Simulation summary

BiTeI (P3m1) was studied in PBEsol, where its calculated least direct gap equals 1.15 eV. In the lab, BiTeI (P-3m1) shows a band gap of 0.38 eV.
Within PBE0, claudetite (arsenic(III) oxide) is found to have a volume of 18 Å³ per atom. Experiment gives it a volume of 16.25 Å³/atom (100 K, diffraction).
Within r2SCAN0, CaV2O6 (C2/m) is found to have a calculated least direct gap of 5.77 eV.
La2Ti2O7 (P21) was studied in PBEsol, where its calculated least direct gap equals 2.88 eV. Measurements on it find a band gap of 3.8 eV (monoclinic perovskite).
CdCeCsSe₃ (Cmcm, No. 63) was studied in vdW-DF3-opt2, where its energy of formation equals -1.3 eV per atom.
chalcopyrite AGSe was studied in PBE, where its isotropic shear modulus equals 17.8 GPa, its isotropic Young's modulus equals 47.8 GPa, its isotropic Poisson's ratio equals 0.342, its elastic constant C11 equals 68.1 GPa, its elastic constant C12 equals 43.1 GPa and its elastic constant C13 equals 42.7 GPa. In the lab, it shows a C11 of 80.1 GPa (inelastic neutron scattering), a C12 of 51.6 GPa (inelastic neutron scattering) and a C13 of 52.6 GPa (inelastic neutron scattering).
perite (BiPbO₂Cl) (on the r2SCAN structure) was studied in HSE06, where its calculated band gap equals 3.1 eV. When it is measured, the optical gap is 2.45 eV (at an unstated temperature, by diffuse reflectance, on a powder).
Ga₂BaGe₂O₈ (P2₁/c, No. 14) was studied in revPBE (remark: of the electrons alone, at long wavelengths), where its refractive index equals 1.74 and its birefringence equals 0.0289.
Within optB86b-vdW, yttrium aluminum garnet (YAG) is found to have a bulk modulus of 178 GPa. Experimentally, Y3Al5O12 (Ia-3d) has a bulk modulus of 178.2 GPa (ceramic).
Within r2SCAN+D4, cubic perovskite potassium manganese fluoride is found to have a volume of 15 Å³ per atom. As measured, it has a volume of 14.65 Å³/atom (293 K, diffraction).
Within BLYP, rock salt nickel(II) oxide is found to have a TO phonon at Γ of 302 cm⁻¹. In experiments on NiO (Fm-3m), the zone-centre TO phonon is 401 cm⁻¹ (298 K, infrared absorption).
Bi2Mo3O12 (P21/c) was studied in PBE (remark: it relaxed far from the starting structure), where its lattice constant a equals 7.578 Å, its lattice constant b equals 12.062 Å, its lattice constant c equals 11.924 Å and its cell angle β equals 108.08 degrees.
Within HSE06+D3, Ag₂MoO₄ (silver molybdate) (Fd3̄m, No. 227) (remark: D3 may have made this false; the highest of several) is found to have a LO phonon at Γ of 910 cm⁻¹.
Within MS2, H₃PO₄ (phosphoric acid) (P2₁/c, No. 14) is found to have a lattice constant a of 5.892 Å, a lattice constant b of 4.825 Å, a lattice constant c of 12.057 Å and a cell angle β of 96.77 degrees.
Pb₃Sc₅ (P6₃/mcm, No. 193) was studied in PET-OMATPES (a learned potential that was trained on r2SCAN), at its own relaxed structure and not DFT's, where its energy of formation equals -0.6 eV per atom. When it is measured, the formation enthalpy is -490 kJ/mol (give or take 0.03, by direct synthesis calorimetry).
Within vdW-DF-cx, Na3Li(SO4)2·6H2O (R3c) is found to have a bulk modulus of 30 GPa.
inverse spinel magnesium ferrite (Imma, No. 74) was studied in revTPSS, where its lattice constant a equals 5.915 Å, its lattice constant b equals 5.941 Å and its lattice constant c equals 8.374 Å.
Within HSEsol, T′-neodymium cuprate (remark: 4f levels left out) is found to have a calculated band gap of 2.2 eV.
Within BEEF-vdW, with its ensemble's spread, rhombohedral titanium trifluoride (R3̄c, No. 167) is found to have an energy of formation of -3.5 eV per atom. Experiment gives it a formation enthalpy of -1435 kJ/mol (298 K).
InTiPd₂ (Fm3̄m, No. 225) was studied in LDA, where its net moment equals 0.0 μB per atom.
Within BLYP, hcp yttrium (P6₃/mmc, No. 194) is found to have a volume of 34 Å³ per atom. In experiments on it, the volume is 33.01 Å³/atom (diffraction).
Within r2SCAN+U, harmonic, BaFe12O19 (P63/mmc) (remark: with Born charges and ε∞ in PBEsol+U) is found to have a highest phonon at Γ with LO-TO splitting of 717 cm⁻¹.
Eu₂O₂(SO₄) (europium oxysulfate) (C2/c, No. 15) was studied in LAK, where its net moment equals 1.3 μB per atom.
Within RPA, antifluorite diberyllium boride (on the r2SCAN structure) is found to have a bulk modulus of 146 GPa. Experimentally, it has a bulk modulus of 152 GPa (ceramic, contains BeO and BeB2 impurities, some porosity).
GdAgGe (P-62m) was studied in AM05, where its lattice constant a equals 7.089 Å and its lattice constant c equals 4.212 Å. Experiment gives GdAgGe (P-62m) a = 7.154, c = 4.237 Å (single crystal, single-crystal X-ray diffraction).
Within r2SCAN0, Hg₃Tl₂Te₄ (C2/c, No. 15) is found to have a calculated least direct gap of 2.41 eV. As measured, it has an optical gap of 0.9 eV (at an unstated temperature).
Within revPBE, BaSm2ZnO5 (Pnma) is found to have a static permittivity of 31. In experiments on it, the static permittivity is 19.5 (ceramic, at microwave frequency).
Within PBE, 1T-hafnium ditelluride is found to have a longitudinal speed of sound of 1.90 km/s, a transverse speed of sound of 1.20 km/s and a Debye temperature of 98.8 K.
Within B3LYP, PbO (lead(II) oxide) (P4/nmm, No. 129) (remark: it relaxed far from the starting structure) is found to have a calculated band gap of 3.1 eV. In the lab, PbO (P4/nmm) shows a band gap of 1.9 eV (litharge (α, tetragonal)).
skutterudite iridium triarsenide was studied in optB88-vdW, where its energy of formation equals -0.4 eV per atom.
orthorhombic CsPbBr3 (Pnma) was studied in HSE06, where its calculated least direct gap equals 2.75 eV.
Within PET-OMAD, harmonic, on a structure that the potential relaxed and DFT didn't, GaP (gallium phosphide) is found to have a TO phonon at Γ of 347 cm⁻¹. In experiments on it, the zone-centre TO phonon is 367 cm⁻¹ (zincblende, Raman).